DFT results

rhombohedral TaCu3Se3S [R3m, rhombohedral] / HSE06 hybrid DFT / net magnetic moment: 0.0 μB/atom
cubic Pt6Rh2B [Fm-3m, cubic] / DFT (PBE) / net magnetic moment: 0.0 μB/atom
triclinic CNS2F5 [P-1, triclinic] / r²SCAN+D4 / net magnetic moment: 0.0 μB/atom
Ba2BiI [R-3m] / r²SCAN+rVV10 / net magnetic moment: 0.0 μB/atom
monoclinic Cu2O5S [C2/m, monoclinic] / r²SCAN+D4 / net magnetic moment: 0.0 μB/atom; vs experiment: CuS0.5O2.5 (alloy, C2/m): saturation moment per atom 0.0575 μB (along b, 1.5 K, neutron diffraction)
orthorhombic LiSr5Si2Bi [Pnma, orthorhombic] / r2SCAN meta-GGA / net magnetic moment: 0.0 μB/atom
orthorhombic BeBCN3 [Cmc21, orthorhombic] / r2SCAN meta-GGA / net magnetic moment: 0.0 μB/atom
hexagonal AlNiPu [P-62m, hexagonal] / r2SCAN meta-GGA / net magnetic moment: 0.0 μB/atom
Na4CaMo2S6 [C2] / r2SCAN meta-GGA / net magnetic moment: 0.0 μB/atom
monoclinic ThCeN3 [C2/m, monoclinic] / r2SCAN meta-GGA / net magnetic moment: 0.0 μB/atom
Li2BaMg(PO4)2 [P-3] / HSE06 hybrid DFT / net magnetic moment: 0.0 μB/atom
trigonal RuCoBa2O6 [P-3m1, trigonal] / r²SCAN+U / net magnetic moment: 0.0 μB/atom
HfWI7 [Cm] / r²SCAN+rVV10 / net magnetic moment: 0.0 μB/atom
tetragonal BiPb2O2I3 [P4mm, tetragonal] / r²SCAN+rVV10 / net magnetic moment: 0.0 μB/atom
hexagonal NiCo [P63/mmc, hexagonal] / r2SCAN meta-GGA / net magnetic moment: 1.3 μB/atom; vs experiment: Co0.5Ni0.5 (alloy, fcc, Fm-3m): saturation moment per atom 1.173 μB (298 K)
orthorhombic Ga2MgSiN4 [Pmn21, orthorhombic] / DFT (PBE) / net magnetic moment: 0.0 μB/atom